Computed values

LiSe3S5 (P1, No. 1)
functional: BEEF-vdW
remark: doubtful: this method may have relaxed the cell to another structure than the given one
electronic DOS in a window of about ±0.4 eV centered on the Fermi energy: 0.204 states/eV per atom

HfPt2 (I4/mmm)
functional: TM
atomic volume: 16.8 Å3/atom

beta-cristobalite SiO2 (I-42d, No. 122), +1.5% shear strain between [110] and [001]
functional: hybrid DFT (HSE06)
remark: without LO-TO splitting
highest Γ-point phonon frequency: 1163 1/cm
experiment: unstrained SiO2 (rutile (stishovite), P42/mnm): highest zone-centre phonon 967 cm⁻¹ (Raman scattering)

Zn2AsI (I-42d)
functional: r2SCAN+D3(BJ)
static dielectric constant κ: 11.9

YLa2Mg (P4mm, No. 99)
functional: DFT (r2SCAN)
unit-cell parameter a: 3.779 Å
cell parameter along the c axis: 9.191 Å
mass density: 4.947 g/cm³
mean nearest-neighbour distance: 3.426 Å
shortest Y–neighbor distance in the first coordination shell: 3.292 Å
longest center-to-vertex distance in the Y coordination polyhedron: 3.779 Å

RuPt5Al6 (C2/m)
functional: DFT (r2SCAN)
mean bond length at the Ru site for 8-fold coordination: 2.639 Å
mean bond length at the Pt site for 8-fold coordination: 2.660 Å

TeSe5 (C2, No. 5)
functional: DFT (PBEsol)
remark: doubtful: the gap is so narrow that the bands may be inverted
direction-averaged hole mass m_h (harmonic mean): 0.182 m_0

InScMgCa (F-43m, No. 216)
functional: DFT (PBEsol)
min. optical phonon freq. at Γ (imag. as negative): 125.0 1/cm

Ge4S6SeTe (R3m)
functional: DFT (r2SCAN)
E_f: -0.17 eV/atom

CoFeB2 (Amm2)
functional: DFT (r2SCAN)
electronic DOS in a window of about ±0.2 eV centered on the Fermi energy: 0.537 states/eV per atom
avg. Fermi velocity v_F: 2.343 10⁵ m/s
spin polarization near the Fermi level: -34.23 %
maximum local spin moment: 1.523 Bohr magnetons

TiMo5 (P-3m1)
functional: AM05
atomic volume: 15.2 Å3/atom

Au2MgSrSi2 (P-3m1, No. 164)
functional: DFT (PBEsol)
atomic volume: 19.8 Å3/atom

ZnRhNiTa (I-4m2, No. 119), on the lattice of TaIrRhZn
functional: hybrid DFT (HSE06)
net magnetization: 0.08 μB per atom

NaSe2F2 (C2/m)
functional: DFT-LDA
remark: without LO-TO splitting
highest Γ-point phonon frequency: 411 1/cm

SnZnLi2Se2Te2 (C2, No. 5)
functional: DFT-LDA
remark: doubtful
conduction-band effective mass: 0.13 m_0

GaIn5P5As (Pmm2, No. 25)
functional: DFT (PBEsol)
min. optical phonon freq. at Γ (imag. as negative): 42.94 1/cm
lattice thermal conductivity (κ_xx + κ_yy + κ_zz)/3 at room temperature: 21.39 W/mK
isotopically pure lattice thermal conductivity κ_pure at room temperature, averaged over x, y and z: 21.55 W/mK